First-principles data

Al2Si2O7 (P-31m), interstitial F / the study of a defect (r2SCAN, against HSE06's band edges, with one trapped carrier's self-interaction removed) / defect's formation energy in mid-gap, under the growth that favours it 1.83 eV / mid-gap cost of interstitial F from its element -1.32 eV
X1-Y<sub>2</sub>SiO<sub>5</sub> / r²SCAN / formation energy -3.65 eV per atom; vs experimental value: Y2SiO5 (C2/c): formation enthalpy -2868 kJ/mol (high-temperature drop solution calorimetry)
Cs<sub>4</sub>In<sub>3</sub>AlSi<sub>2</sub>P<sub>8</sub> (C2, no. 5) / r2SCAN+rVV10 / magnetic moment 0.00 μB per atom
Mo<sub>2</sub>CoAs<sub>3</sub> (P2<sub>1</sub>/m, no. 11), (001)-oriented surface / RPBE (remark: on (001), next to Co) / energy of H2's fragments side by side in RPBE -0.06 eV
NbNCl2 (C2/m) / r2SCAN+rVV10 / volume 21.0 Å³ per atom
MnRh<sub>2</sub>ZnSb (I4/mmm, no. 139), (001)-oriented surface / RPBE / adsorption energy of O by RPBE 1.03 eV / adsorption energy of CO by RPBE -0.69 eV / adsorption energy of O less that of CO by RPBE 1.72 eV
CsMoSb (P6<sub>3</sub>/m, no. 176) / r2SCAN+rVV10 / density 5.47 g/cm³ / energy above competing phases 176 meV/atom / cohesive energy 3.43 eV/atom
CoS2 (P42/nmc) / r2SCAN+rVV10 / density 3.55 g/cm³ / energy above competing phases 483 meV/atom / cohesive energy 3.74 eV/atom / states at Fermi level 0.69 per eV per atom; vs experimental value: CoS2 (cattierite, Pa-3): density 4.82 g/cm³ (natural mineral, minor Ni and Fe)
Pt<sub>2</sub>Te (P6<sub>3</sub>/mmc, no. 194) / r²SCAN / density 14.65 g/cm³ / energy above competing phases 65 meV/atom / cohesive energy 4.73 eV/atom / states at Fermi level 0.50 per eV per atom
Na<sub>2</sub>Mo<sub>3</sub>Te<sub>4</sub> (P-1, no. 2) / r2SCAN+rVV10 / volume 24.9 Å³ per atom
brownmillerite-type Ca<sub>2</sub>Fe<sub>2</sub>O<sub>5</sub> / r2SCAN+U / formation energy -2.45 eV per atom; vs experimental value: formation enthalpy -2133.8 kJ/mol (298 K)
In<sub>2</sub>AlI<sub>5</sub> (C2/m, no. 12) / HSE / computed band gap 3.15 eV
GeMo<sub>7</sub>Si<sub>16</sub>O<sub>48</sub> (P2, no. 3) / r2SCAN+U (remark: the magnetic order is undecided) / magnetic moment 0.08 μB per atom
Sc<sub>3</sub>Ge<sub>6</sub>SbTe<sub>12</sub> (P-1, no. 2) / r2SCAN+rVV10 / density 5.78 g/cm³ / energy above competing phases 53 meV/atom
ZrCl2 (P63/mmc) / r2SCAN+D4 / barrier to sliding 0.81 meV/Å² / barrier to sliding, at the harder gap if there are two 0.81 meV/Å²
Li<sub>2</sub>Al<sub>3</sub>AsS<sub>4</sub> (P1, no. 1) / r²SCAN / computed band gap 2.85 eV
zinc-blende GaN (F-43m, no. 216), (331)-oriented surface / r²SCAN (remark: may be polar) / surface energy 2.64 J/m²
spinel MnFe<sub>2</sub>O<sub>4</sub> (Fd-3m, no. 227) / r2SCAN+U / shear modulus 65 GPa / Young's modulus 173 GPa
Sr<sub>19</sub>O<sub>18</sub>(O<sub>2</sub>) (P4/nnc, no. 126) / r²SCAN / magnetic moment 0.00 μB per atom
NiPd<sub>3</sub>Ge<sub>4</sub> (P2<sub>1</sub>/m, no. 11) / r²SCAN / shear modulus 55 GPa / Young's modulus 147 GPa
Ba<sub>4</sub>SrNiBi<sub>2</sub> (Pbam, no. 55), (100)-oriented surface / RPBE (remark: relaxed again to a volume 9% larger than its try's) / adsorption energy of N by RPBE -0.74 eV
Sc<sub>23</sub>TaTe<sub>12</sub>S<sub>24</sub> (Pmm2, no. 25) / HSEsol / formation energy -1.86 eV per atom
NaBiTe<sub>2</sub> (Fd-3m, no. 227) / r2SCAN+rVV10 / formation energy -0.64 eV per atom
Mn<sub>3</sub>Co (P4/mmm, no. 123) / r²SCAN / density 7.19 g/cm³ / energy above competing phases 73 meV/atom / cohesive energy 3.70 eV/atom / states at Fermi level 0.67 per eV per atom
Pd<sub>6</sub>Sn<sub>5</sub>Sb (Pmn2<sub>1</sub>, no. 31) / r²SCAN / magnetic moment 0.00 μB per atom
SrSi<sub>4</sub>O<sub>9</sub> (P321, no. 150) / HSE / computed band gap 6.63 eV
orthorhombic CuNb<sub>2</sub>O<sub>6</sub> / r²SCAN (remark: the magnetic order is undecided) / largest atomic moment 0.70 μB / magnetisation 0.11 T / lead of parallel spins over the best other order 0.0 meV per magnetic atom
V2AsSe (P-6m2), (100) surface, slab: large / learned potential, on a structure that it relaxed and DFT didn't / adsorption energy of H by a learned potential, on a structure that it relaxed and DFT didn't -0.46 eV / adsorption energy of S by a learned potential, on a structure that it relaxed and DFT didn't -2.27 eV / adsorption energy of H less that of S by a learned potential, on a structure that it relaxed and DFT didn't 1.81 eV
BiAuSe2 (P2/m), (101) surface / r2SCAN+rVV10 (remark: perhaps lowered by a distortion) / surface energy 0.32 J/m²
Sc2Se3 (Fddd), (001) surface / HSE06, as a correction to r2SCAN+rVV10 / ionisation energy by HSE06 at the most stable face 5.43 eV / electron affinity by HSE06 4.05 eV
Dy<sub>3</sub>GaO<sub>6</sub> (Cmc2<sub>1</sub>, no. 36) / r²SCAN / formation energy -3.49 eV per atom
Cs<sub>6</sub>KBi<sub>3</sub>F<sub>20</sub> (Fmm2, no. 42) / r2SCAN+rVV10 / volume 22.1 Å³ per atom